DFT results

compound  symmetry  system  method  V/N [Å³/atom]  lab value
HfTiCN  Pmma, #51  -  OFR2  11.0  -
MgPb$_{2}$ZnSe$_{4}$  P$\bar{4}$2m, #111  -  DFT-LDA  30.5  -
BaRh$_{2}$O$_{6}$  P$\bar{3}$1m, #162  -  rev-vdW-DF2  14.6  -
SiGe  P$\bar{6}$m2, #187  biaxial ε$_{∥}$ = +1%, (0001) plane  GFN1-xTB (tight binding)  23.5  -
Cr2Co  Fd-3m  -1% biaxial strain in the (111) plane  GGA-PBEsol  11.0  -
Mg$_{3}$HgS$_{4}$  P$\bar{4}$3m, #215  uniaxially strained by -2.25% along [001]  DFT-LDA  22.4  -
CdMg$_{2}$S$_{3}$  P3m1, #156  -  GGA-PBEsol  23.3  -
BiInO$_{3}$  Pmc2$_{1}$, #26  -  SevenNet-l3i5+D3(BJ) (machine-learned potential)  15.4  BiInO3 (Pna21): volume = 13.99 Å³/atom (diffraction)